{"formula": "Zn7Au(O2)8", "sg": "P-1", "xc": "DFT-r2SCAN", "bulk modulus B [GPa]": 153}
{"formula": "CdHfN2", "sg": "P3m1", "xc": "DFT-r2SCAN", "modulus of elasticity in shear [GPa]": 64, "Young's modulus (Y) [GPa]": 171}
{"formula": "Ac1 S1", "sg": "#225", "xc": "DFT-r2SCAN", "D_calc [g/cm³]": 7.59, "energy above the convex hull of competing phases [meV per atom]": -96, "atomization energy per atom [eV per atom]": 5.54, "total density of states (TDOS) at EF [per eV per atom]": 0.53}
{"formula": "La8 Mo1 O32 V7 (011) surface", "sg": "#1", "xc": "DFT-r2SCAN", "specific surface energy [J m-2]": 0.61}
{"formula": "Hf1 O2", "sg": "#29", "xc": "DFT-HSE06", "IR intensity of the strongest mode (HSE06) [km/mol per formula unit]": 545, "HSE06 total integrated infrared absorption intensity per unit volume [km/mol per Å³]": 90.48, "strongest IR line intensity normalized to the sum of all IR intensities, calculated with HSE06 [%]": 18, "highest zone-centre vibrational wavenumber from HSE06, excluding the LO shift [cm⁻¹]": 745, "experiment": "Hf1 O2 (P21/c): highest zone-centre phonon = 773 cm⁻¹ (Raman scattering)"}
{"formula": "O13 Ti10 (010) surface", "sg": "#12", "xc": "DFT-r2SCAN", "specific surface energy [J m-2]": 1.02}
{"formula": "F2 O2 Sr2", "sg": "#12", "xc": "r2SCAN+rVV10", "heat of formation [eV per atom]": -3.20}
{"formula": "Cd1 Cu2 Ge1 S1 Te3", "sg": "#8", "case": "V(Cu) (q = 0), copper chemical potential at its upper limit", "xc": "r2SCAN+rVV10", "formation enthalpy [eV]": 0.13}
{"formula": "Ag17 In9", "sg": "#8", "xc": "DFT-r2SCAN", "heat of formation [eV per atom]": -0.05}
{"formula": "Mn1 Ni1 P2", "sg": "#26", "xc": "r2SCAN+rVV10", "magnetic moment [μ_B/atom]": 0.00}
{"formula": "O5 S1 Ti1", "sg": "#62", "xc": "r2SCAN+rVV10", "D_calc [g/cm³]": 2.79, "energy above the convex hull of competing phases [meV per atom]": 21, "atomization energy per atom [eV per atom]": 5.42, "experiment": "O5 S1 Ti1 (orthorhombic, Pmn21): density = 2.96 g/cm³"}
{"formula": "Ag6 Nd1 Zn6 (100) surface", "sg": "#71", "xc": "DFT-r2SCAN", "specific surface energy [J m-2]": 1.11}
{"formula": "Mg1 Pd1 Zn1 (130) surface", "sg": "#63", "xc": "DFT-r2SCAN", "specific surface energy [J m-2]": 1.02}
{"formula": "CsDyCdTe3", "sg": "Cmcm", "xc": "DFT-HSE06", "remark": "4f levels left out", "calculated lowest direct bandgap [eV]": 2.26, "calculated electronic band gap Eg with SOC included [eV]": 1.94}
{"formula": "C2 U1 W1 (103) surface", "sg": "#62", "xc": "DFT-r2SCAN", "work function Φ [eV]": 3.79}
{"formula": "1T-TiSeS", "sg": "#156", "xc": "r2SCAN+D4", "heat of formation [eV per atom]": -1.42}
{"formula": "Cd2 P4 Si1 Sn1", "sg": "#82", "case": "Sb(Sn)", "xc": "r2SCAN, against HSE06's band edges", "EC − ED [eV]": 0.56, "acceptor ionization energy [eV]": 1.78, "min(ET − EV, EC − ET) for the deepest defect level [eV]": 0.56}
{"formula": "Ir5 Li1 Sc6", "sg": "#71", "xc": "DFT-r2SCAN", "remark": "with most of the surface rearranged", "particle elongation (Gibbs–Wulff construction)": 1.01, "flatness of the equilibrium crystal shape": 1.041, "area fraction of the dominant facet family in the Wulff shape [%]": 26, "area-averaged γ of the equilibrium crystal shape (ECS) [J m-2]": 1.80, "E_form (5 nm NP) [eV per atom]": -0.755, "sphericity Ψ of the equilibrium particle shape": 0.97}
{"formula": "Mn1 Na2 O8 Sr1 V2", "sg": "#14", "case": "Si(i)", "xc": "r2SCAN+U", "difference in total cell magnetic moment (with minus without one interstitial Si atom) [μ_B]": 4}
{"formula": "As2 Cs2 Ni1 (110) surface", "sg": "#63", "case": "non-spin-polarized", "xc": "DFT-r2SCAN", "specific surface energy [J m-2]": 0.21}
{"formula": "O48 Pb1 W12 Zn11", "sg": "#5", "xc": "r2SCANh", "calculated electronic band gap Eg with SOC included [eV]": 2.91, "D_calc [g/cm³]": 8.04, "energy above the convex hull of competing phases [meV per atom]": 23}
{"formula": "Al1 Cu1 S4 Zn2", "sg": "#121", "xc": "the study of doping limits (r2SCAN, against HSE06's band edges)", "depth of the n-type pinning level below the bottom of the conduction band [eV]": 1.13, "p-type doping limit above the VBM [eV]": 0.42, "doping limit (lesser of n-type and p-type) [eV]": 0.42}
{"formula": "C1 Ir1 V2", "sg": "#194", "xc": "DFT-r2SCAN", "D_calc [g/cm³]": 11.16, "energy above the convex hull of competing phases [meV per atom]": 10, "atomization energy per atom [eV per atom]": 6.64, "total density of states (TDOS) at EF [per eV per atom]": 0.62}
{"formula": "B1 N1 Zr4", "sg": "#10", "xc": "DFT-r2SCAN", "modulus of elasticity in shear [GPa]": 55, "Young's modulus (Y) [GPa]": 144}